## P-phase NaNbO3 (space group Pbcm)
PBE results
formation energy from the elements: -2.50 eV per atom
experiment: formation enthalpy = -1315.9 kJ/mol (298 K)

## monoclinic B3 K1 O9 Zn4 (space group P2/c)
PBE0 results
average volume per atom: 13.0 Å^3/atom
experiment: volume = 12.70 Å³/atom (diffraction)

## B2 CoAl
LAK results
rigidity modulus μ of the isotropic aggregate: 125 GPa
E_iso: 286 GPa
isotropic Poisson's ratio: 0.142
elastic stiffness coefficient c11: 262 GPa
elastic stiffness coefficient c12: 68.7 GPa
elastic stiffness coefficient c13: 68.7 GPa
experiment: Young's modulus = 300 GPa (B2, 250 K)

## trigonal Br2 Mn1 (space group P-3m1)
MACE-MPA-0 (a learned potential that was trained on PBE), at its own relaxed structure and not DFT's results
formation energy from the elements: -0.81 eV per atom
experiment: formation enthalpy = -384.2 kJ/mol (298 K)

## CaCl2-type CaBr2 (space group Pnnm)
HSE06 results
formation energy from the elements: -2.22 eV per atom
experiment: formation enthalpy = -682.8 kJ/mol

## Ce3Ga3Ge2O10S3 (space group P-62c)
BEEF-vdW results
formation energy from the elements: -2.13 eV per atom

## erlichmanite (OsS2), single point on the r2SCAN geometry
HSE06 results
theoretical smallest valence-to-conduction band separation at the same k-point: 1.15 eV

## hexagonal Ge3 Mo5 (space group P63/mcm)
PBE+D3 results
formation energy from the elements: -0.07 eV per atom